DFT results

When NaAg4Br5 in I4/mmm is calculated with PBEsol+D3(BJ), the hole effective mass (harmonic mean over directions) is 0.678 m_e.
We ran PET-OMAD-S+D3(BJ) (machine-learned potential) on monoclinic Li2MgTiSe4 (lithium magnesium titanium selenide) in P2/m (in the Li2MgZrSe4 lattice) (remark: without LO-TO splitting) and found that its top zone-centre optical mode is 318 cm^-1.
We ran PET-OMat-S (machine-learned potential) on tetragonal europium disilicide in I4/mmm and found that its V/N is 24.6 Å^3/atom. When EuSi2 (P6/mmm) is measured, the volume is 21.24 Å³/atom (diffraction).
We ran r2SCAN meta-GGA on tetragonal Cs2PoI6 in I4/m (+4.5% biaxial strain parallel to (001), zero out-of-plane strain) (remark: without LO-TO splitting) and found that its top zone-centre optical mode is 134 cm^-1.
When monoclinic InGaB2As3Sb in Cm is calculated with DFT-LDA (remark: doubtful: it includes the strain energy of another functional's geometry), the formation energy from the elements is 0.13 eV atom⁻¹.
When TaGe2 in P6222 is calculated with HSE06 hybrid DFT, the lowest zone-center optical phonon frequency (negative if imaginary) is 68.21 cm^-1.
When tetragonal intermetallic ScFeAu4 in P4/mmm is calculated with HSE06 hybrid DFT, the V/N is 17.3 Å^3/atom.
When orthorhombic PtAsS in Pmn2_1 is calculated with DFT-LDA, the density of states within about 0.2 eV of the Fermi energy is 0.568 states/eV per atom.
We ran OFR2 on cubic intermetallic Pd2In in Fd-3m (in the Ni2In lattice) and found that its density of states within about 0.2 eV of the Fermi energy is 0.591 states/eV per atom.
When Ca2MgO3 in P-3m1 is calculated with rigid-ion Morse (force field) (remark: without LO-TO splitting), the top zone-centre optical mode is 626 cm^-1.
When RhPdCuAl in F-43m is calculated with optB88-vdW, the lowest zone-center optical phonon frequency (negative if imaginary) is 164.7 cm^-1.
When monoclinic Si6GeCSn4 in C2 (+2.4% biaxial strain parallel to (001), zero out-of-plane strain) is calculated with r2SCAN meta-GGA (remark: without LO-TO splitting), the top zone-centre optical mode is 524 cm^-1.